formula & symmetry & system & functional & remark & result & observed \\
\hline
trigonal NbCrN$_2$ & P3m1, No. 156 & - & PET-OMat-S (machine-learned potential) & - & modulus of rigidity (Hill average) 38.52 GPa; Hill Young's modulus E$_H$ 108.5 GPa; C$_{11}$ 244.6 GPa; C$_{12}$ 167.2 GPa; C$_{13}$ 161.2 GPa; C$_{33}$ 308.2 GPa & - \\
orthorhombic WMo$_2$Si$_6$ & C222, No. 21 & - & HSE & - & calculated direct gap E$_g$,dir 1.059 eV & - \\
cubic CuAg$_2$Sn & Fm$\bar{3}$m, No. 225 & - & SevenNet-l3i5 (machine-learned potential) & - & C$_{11}$ 80.01 GPa; C$_{12}$ 100.1 GPa; C$_{44}$ 23.26 GPa & - \\
orthorhombic perovskite LaScO$_3$ & - & +2% biaxial strain in the (001) plane & GGA-PBEsol & - & cell volume per atom 13.4 Å³/atom & unstrained LaScO3 (Pnma): volume 13.31 Å³/atom (diffraction) \\
L12 NiPt$_3$ & Pm$\bar{3}$m, No. 221 & - & GGA-PBE & - & a-axis lattice constant 3.874 angstrom; density 18.39 g/cm³; mean nearest-neighbor separation 2.739 angstrom; shortest Pt–X distance (X in the first shell) 2.739 angstrom; d$_{max}$ from Pt to its first coordination shell 2.739 angstrom & - \\
Pb3C2Ge & P3m1 & - & PET-OMat-S (machine-learned potential) & - & compression modulus 53 GPa & - \\
tetragonal Sc$_3$V$_3$Tl$_2$C$_2$ & P$\bar{4}$m2, No. 115 & - & r²SCAN & - & magnetization M 0.56 Bohr magnetons per atom & - \\
monoclinic Hf$_2$ZrS$_6$ & C2/m, No. 12 & +1% biaxial strain in the (001) plane & PBE+D3(BJ) & - & a-axis lattice constant 18.94 angstrom; cell length b 3.648 angstrom; lattice parameter c 5.719 angstrom; density 5.384 g/cm³; mean nearest-neighbor separation 2.545 angstrom; shortest Hf–X distance (X in the first shell) 2.541 angstrom & - \\
monoclinic ordered Si$_{0.125}$Ge$_{0.875}$ & Cm, No. 8 & -1% biaxial strain in the (010) plane & GGA-PBE & - & DOS near E$_F$ (about ±0.2 eV) 0.023 states/eV per atom; strain energy 2.240 meV per atom; average of the two in-plane principal stresses (tension taken as positive) -1.563 GPa & - \\
body-centered cubic Ir & - & - & GGA-PBEsol & doubtful & magnetization M 0.47 Bohr magnetons per atom & - \\
CdS & F-43m & on the lattice of CdSe & r²SCAN & - & Poisson's ratio from the Hill-averaged bulk and shear moduli 0.254; longitudinal sound velocity v$_l$ (polycrystalline) 3.750 km/s; shear sound speed (polycrystalline) 2.152 km/s; Debye temperature Θ$_D$ from the average sound velocity 232.4 K & unstrained CdS (P63mc): Poisson's ratio 0.38, Debye temperature 219 K; unstrained CdS (hexagonal, point group 6mm, P63mc): longitudinal speed of sound 4.5 km/s (single crystal, extensional mode), transverse speed of sound 1800 m/s (single crystal, shear mode) \\
HfTiTa2Si8 & Pm & -2.4% biaxial strain in the (001) plane & GGA-PBE & - & cell volume per atom 14.8 Å³/atom & - \\
monoclinic InBP$_2$ & C2/m, No. 12 & - & GGA-PBE & - & E$_{form}$ 0.00 eV atom⁻¹ & - \\
trigonal ordered MoSe$_{0.5}$Te$_{1.5}$ & P3m1, No. 156 & - & r2SCAN+rVV10 & - & E$_{form}$ -0.39 eV atom⁻¹ & - \\
trigonal HfSSe & P$\bar{3}$m1, No. 164 & at 2 GPa & PBE+D3(BJ) & without LO-TO splitting & top zone-centre optical mode 327 cm^-1 & - \\
trigonal InGa$_2$N$_3$ & P3m1, No. 156 & - & GGA-PBEsol & - & cell volume per atom 12.7 Å³/atom & - \\
trigonal hafnium molybdenum rhenium sulfide (HfMo₂ReS₈) & P3m1, No. 156 & -4.5% uniaxial deformation along [0001], cell otherwise fixed & PBE+D3(BJ) & - & mean nearest-neighbor separation 2.426 angstrom; shortest S–X distance (X in the first shell) 2.382 angstrom; d$_{max}$ from S to its first coordination shell 2.497 angstrom & - \\
Tm₂NdCo₉Ga₆ & P6/mmm & - & GGA-PBE & - & E$_{form}$ -0.36 eV atom⁻¹ & - \\
monoclinic SnGeSSe & Pm, No. 6 & +1.5% biaxial strain in the (001) plane & r2SCAN+rVV10 & - & directional harmonic mean hole mass ⟨1/m$_h$*⟩⁻¹ 0.588 m0; strain energy 2.872 meV per atom; average of the two in-plane principal stresses (tension taken as positive) 1.201 GPa & - \\
PbNbO3 & Pm-3m & - & r2SCAN+rVV10 & - & calculated E$_g$ 0.00 eV & - \\
tetragonal ordered In$_{0.4}$Ga$_{0.6}$As & I$\bar{4}$m2, No. 119 & - & GGA-PBEsol & - & lowest optical-branch frequency at the BZ center (negative for an imaginary mode) 45.23 cm^-1 & - \\
cubic K$_3$Sb & Fm$\bar{3}$m, No. 225 & - & HSE06@PBE & - & calculated E$_g$ 1.81 eV & band gap 1.4 eV (cubic, p-type) \\
WV3O8 & C2/m & - & GGA-PBEsol & - & E$_{form}$ -2.35 eV atom⁻¹ & - \\
HfZr2NbN4 & R3m & +0.75% uniaxial strain along [0001] & GGA-PBEsol & - & calculated E$_g$ 0.00 eV & - \\